Calculated properties

LaMg4Zn8 [I4/mmm] was studied in DFT (r2SCAN), where its volume equals 17.6 Å³/atom.

La2Ag2Al3 [Cmcm] was studied in DFT (r2SCAN), where its volume equals 23.6 Å³/atom.

Sc2Ta [#12] was studied in DFT (r2SCAN), where its volume equals 21.8 Å³/atom.

Within DFT (r2SCAN), KNb3O6(TeO3)2 [#57] is found to have a volume of 14.6 Å³/atom.

Within r2SCAN+rVV10, TlLa2Cl7 [#12] is found to have a volume of 33.5 Å³/atom.

La6AsP2S3 [#12] was studied in r2SCAN+rVV10, where its volume equals 26.8 Å³/atom.

Mg3NiAg2In3 [#189] was studied in DFT (r2SCAN), where its volume equals 19.0 Å³/atom.

Within DFT (r2SCAN), Ta2CrB6 [#191] is found to have a volume of 8.8 Å³/atom.

Sc2Ni4AlSi3 [#115] was studied in DFT (r2SCAN), where its volume equals 13.9 Å³/atom.

BiCrSe2 [#11] was studied in r2SCAN+rVV10, where its volume equals 24.3 Å³/atom.

LiSrY2(BO3)3 [#150] was studied in DFT (r2SCAN), where its volume equals 12.3 Å³/atom.

EuSi2 [I41/amd] was studied in DFT (r2SCAN), where its volume equals 20.8 Å³/atom. When EuSi2 (P6/mmm) is measured, the volume is 21.24 Å³/atom (diffraction).

Within DFT (r2SCAN), Ti5CoSb2 [I4/mcm] is found to have a volume of 17.3 Å³/atom.

Sr2PtAg3 [Cm] was studied in DFT (r2SCAN), where its volume equals 24.3 Å³/atom.

Cs3Tl(SeO3)2 [#164] was studied in DFT (r2SCAN), where its volume equals 23.9 Å³/atom.

Within DFT (r2SCAN), RbLi2Be2F7 [#14] is found to have a volume of 12.4 Å³/atom.

Within DFT (r2SCAN), YMg5 [#189] is found to have a volume of 24.5 Å³/atom.

Ta2MoCr [P4/mmm] was studied in DFT (r2SCAN), where its volume equals 15.8 Å³/atom.

MgHfZrAg [P4mm] was studied in DFT (r2SCAN), where its volume equals 21.0 Å³/atom.

Within DFT (r2SCAN), Na2DyWO4(PO4) [#73] is found to have a volume of 14.4 Å³/atom.

Within DFT (r2SCAN), MgZrAgAu [#216] is found to have a volume of 18.8 Å³/atom.

Within r2SCAN+rVV10, InGaBi [#107] is found to have a volume of 25.3 Å³/atom.

Within DFT (r2SCAN), Zn3AsP [#11] is found to have a volume of 19.4 Å³/atom.

ZrTi2Zn9 [#166] was studied in DFT (r2SCAN), where its volume equals 15.0 Å³/atom.

Within DFT (r2SCAN), Ag4Au2In3 [#2] is found to have a volume of 18.9 Å³/atom.

Within DFT (r2SCAN), CmPt2Sn [#194] is found to have a volume of 20.9 Å³/atom.

Ra2ZnN2 [#139] was studied in DFT (r2SCAN), where its volume equals 24.4 Å³/atom.

Within DFT (r2SCAN), CoIr3 [#194] is found to have a volume of 13.6 Å³/atom.

La3Gd5O12 [#24] was studied in DFT (r2SCAN), where its volume equals 16.7 Å³/atom.

trimanganese tetroxide [#12] was studied in r2SCAN+U, where its volume equals 11.2 Å³/atom. In experiments on Mn3O4 (I41/amd), the volume is 11.21 Å³/atom (diffraction).

Within r2SCAN+rVV10, C8H12Br2O [#2] is found to have a volume of 9.4 Å³/atom. Measurements on C8H12Br2O (P-1) find a volume of 10.12 Å³/atom (293 K, diffraction).

Pd4Pt4Ag [#139] was studied in DFT (r2SCAN), where its volume equals 15.3 Å³/atom.